Simulation summary

Task: estimate the r2SCAN+rVV10 result for ReTaS2I2 in Imm2, No. 44.
Answer: average volume per atom 23.5 Å3/atom

Task: estimate the r2SCAN result for IrMn2 in I4_1/amd, No. 141.
Answer: average volume per atom 13.8 Å3/atom

Q: What does PBEsol give for Tb3Ca2Si3 in P6_3/mcm, No. 193?
A: The average volume per atom is 24.7 Å3/atom.

Q: What does r2SCAN+D3 give for YAgTe2 in R3m, No. 160?
A: The average volume per atom is 31.7 Å3/atom.

Task: estimate the PBE result for LiCoAl2 in P42/mnm.
Answer: average volume per atom 15.2 Å3/atom

Q: What does r2SCAN+rVV10 give for VAg2LiO4 in Pc, No. 7?
A: The average volume per atom is 12.9 Å3/atom.

Task: estimate the r2SCAN result for Al2Mn6ScGe4 in P6/mmm, No. 191.
Answer: average volume per atom 14.9 Å3/atom

Q: What does r2SCAN give for NaFeCrO5 in C2/c?
A: The average volume per atom is 12.0 Å3/atom.

Q: What does PBE give for PbPtY in P-62m, No. 189?
A: The average volume per atom is 23.1 Å3/atom.

Task: estimate the r2SCAN+U+rVV10 result for VNaCs2Cl6 in Fm-3m, No. 225.
Answer: average volume per atom 27.0 Å3/atom
Experiment gives it a volume of 27.72 Å³/atom (296 K, diffraction).

Task: estimate the r2SCAN+U+rVV10 result for TiMnBr5 in C2/m, No. 12.
Answer: average volume per atom 28.2 Å3/atom

Q: What does r2SCAN+rVV10 give for Ba3Sb2Te6 in P-1, No. 2?
A: The average volume per atom is 40.4 Å3/atom.

Task: estimate the r2SCAN result for HgGd2O4 in C2/m, No. 12.
Answer: average volume per atom 15.5 Å3/atom

Task: estimate the r2SCAN result for Os2Yb in P6_3/mmc, No. 194.
Answer: average volume per atom 17.4 Å3/atom

Q: What does r2SCAN+rVV10 give for Cu2SeS3 in P21?
A: The average volume per atom is 16.7 Å3/atom.

Q: What does r2SCAN give for GdSr2NaTe4 in Cmmm, No. 65?
A: The average volume per atom is 35.5 Å3/atom.